Computed values

[r2SCAN] orthorhombic Th₄N₂Bi₂SO (space group C222, #21), +1.5% (100) biaxial strain: energy relative to the unstrained cell = 5.011 meV/atom, mean in-plane stress, positive in tension = 2.345 GPa
[PBEsol] ZrPt6Al (space group P4/mmm): bulk modulus = 250 GPa
[LDA] BaHfSb2O8 (space group C2/m), +1.5% biaxial strain in the (001) plane: electron effective mass = 0.45 electron masses
[r2SCAN] monoclinic Ca₅B₃O₉F (space group Cm, #8): lattice constant a = 8.145 Å, lattice constant b = 16.08 Å, lattice constant c = 3.541 Å, density = 2.885 g/cm³, mean distance to the nearest neighbour = 1.692 Å, β of the conventional cell = 100.7 °; vs experimental value: a = 8.129, b = 16.051, c = 3.539 Å (diffraction structure determination, on the paper's own axes)
[r2SCAN] tetragonal VMo₈ (space group I4/mmm, #139), +0.8% (001) biaxial strain: volume = 15.5 Å³ per atom
[r2SCAN+rVV10] PtMoS4 (space group C2/m): density of states within about 0.2 eV of the Fermi level = 0.503 states/eV per atom
[rev-vdW-DF2] trigonal Ca₂CN₂H₂ (space group P-3m1, #164), lattice parameters set to Sr₂CN₂H₂ values: electron effective mass = 0.95 electron masses
[PBEsol+DMFT] monoclinic Co₂Pd₂Ni₃ (space group Cm, #8), +4.5% shear, axes [010] and [100] (remark: doubtful: differences from other cells or methods may come from unequal k-meshes, smearings or other settings): mass enhancement of the quasiparticles = 4.076
[PET-OMat-S (machine-learned potential)] rhombohedral V₂WCr₂ (space group R-3m, #166) (remark: without LO-TO splitting): highest zone-center phonon = 293 cm⁻¹
[PBEsol] M-YTaO4 (space group C2/c): lowest optical phonon at the zone centre (negative if imaginary) = 116.8 cm⁻¹, mean electronic relative permittivity = 4.735, long-wavelength refractive index (mean over directions) = 2.176
[r2SCAN] rhombohedral ordered Zr₆Al₀.₅Ga₀.₅O (space group R-3, #148), +1.5% (0001) biaxial strain: volume = 20.1 Å³ per atom
[r2SCAN] trigonal Cd₅MgSSe₅ (space group P3m1, #156): median energy of the optical transitions = 5.516 eV
[HSE06+D3] CIF3 (space group Cmc21): volume = 21.5 Å³ per atom
[HSE06] zinc-blende CdSe (space group F-43m), +2.25% uniaxial strain along [111]: calculated band gap = 1.42 eV; vs experimental value: unstrained CdSe (sphalerite, F-43m): band gap = 1.7 eV (300 K, direct)
[r2SCAN] orthorhombic Cu₃AsS₂Se₂ (space group Fmm2, #42), +0.8% (100) biaxial strain: longest distance from Se to its first shell of neighbours = 2.429 Å, strain normal to the (100) plane = -0.668 %
[PET-MAD-S 1.6 (machine-learned potential)] rhombohedral ordered HgS₀.₂Se₀.₂Te₀.₆ (space group R3m, #160): volume = 32.5 Å³ per atom
[PBEsol] tetragonal WPt₄Ni₃ (space group I4/mmm, #139): calculated band gap = 0.00 eV
[MACE-MPA-0 (machine-learned potential)] monoclinic Sc₃Te₂S₂ (space group C2/m, #12): lowest optical phonon at the zone centre (negative if imaginary) = 59.34 cm⁻¹
[PBEsol] Ir3Co4Rh (space group P4mm), at 6 GPa: volume = 12.0 Å³ per atom
[BLYP] wurtzite InSb (space group P6₃mc, #186): volume = 39.5 Å³ per atom; vs experimental value: InSb (F-43m): volume = 33.98 Å³/atom (diffraction)
[HISS] tetragonal Dy₂Pd₃ZnSi₄ (space group P-4m2, #115): volume = 16.9 Å³ per atom
[PBEsol+DMFT] monoclinic HfZrVTe₆ (space group Cm, #8): largest lasting moment of a d shell in the paramagnet = 1.878 μB, largest instantaneous moment of a d shell = 2.452 μB, mass enhancement of the quasiparticles = 2.610
[HSE06] Sc3Al (space group Pm-3m): elastic constant C44 = 55.08 GPa, Poisson's ratio (Hill average) = 0.227, longitudinal speed of sound in a polycrystal = 6.408 km/s, transverse speed of sound in a polycrystal = 3.808 km/s, elastic Debye temperature = 448.0 K
[MACE-MPA-0 (machine-learned potential)] hexagonal TaW₄TiN₆ (space group P-6m2, #187): bulk modulus = 391 GPa
[mTASK] monoclinic CrHgTe₄ (space group P2/m, #10): density of states within about 0.4 eV of the Fermi level = 0.351 states/eV per atom, largest spin moment on one atom = 3.498 μB
[HSEsol] orthorhombic HCl (space group Pnma, #62), external pressure of 3 GPa: calculated band gap = 7.30 eV
[PBEsol+DMFT] MnCu3Al2 (space group Cmmm), at 8 GPa: largest lasting moment of a d shell in the paramagnet = 2.640 μB, largest instantaneous moment of a d shell = 2.983 μB
[r2SCAN+rVV10] SrPbCo4C4 (space group I422): volume = 15.5 Å³ per atom
[PBEsol] monoclinic Cr₅NiTe₈ (space group P2/m, #10), -0.5% (001) biaxial strain: volume = 21.9 Å³ per atom
[r2SCAN] monoclinic ScAsS₂ (space group C2/c, #15): density = 3.456 g/cm³, mean distance to the nearest neighbour = 2.509 Å, lattice constant a = 15.82 Å, lattice constant b = 3.628 Å, lattice constant c = 6.217 Å, β of the conventional cell = 97.68 °
[PBEsol] triclinic CdGaAlSe₂TeS (space group P1, #1): volume = 26.1 Å³ per atom
[optPBE-vdW] cubic Au₂CoSn (space group F-43m, #216): volume = 17.8 Å³ per atom